DFT results

1. MoP (P6$_3$/mmc, No. 194), (0001) plane strained biaxially by +2%: DFT-PBEsol (remark: without LO-TO splitting) top optical phonon 449 cm⁻¹ [experiment: unstrained MoP (P-6m2): highest zone-centre phonon = 409 cm⁻¹ (single crystal, Raman at room temperature)]
2. C, 2D form, uniaxial strain of +1% in the sheet plane, transverse to the shortest primitive vector, no Poisson relaxation: DFT (LDA) lowest optical phonon at the zone centre (negative if imaginary) 894.7 cm⁻¹
3. HfRu (Pm$\bar{3}$m, No. 221), lattice fixed to that of HfCo: DFT-PBE density of states within about 0.2 eV of the Fermi level 0.223 states/eV per atom, mean Fermi velocity 8.370 10⁵ m/s, shear modulus (Hill average) 124.2 GPa, Young's modulus (Hill average) 324.9 GPa, elastic constant C11 485.0 GPa, elastic constant C12 179.8 GPa
4. ordered Si$_{0.5}$Ge$_{2.5}$N$_4$ (Pm, No. 6), -1% strain applied along the [010] axis: DFT-PBEsol energy relative to the unstrained cell 1.551 meV/atom, uniaxial stress, positive in tension -4.000 GPa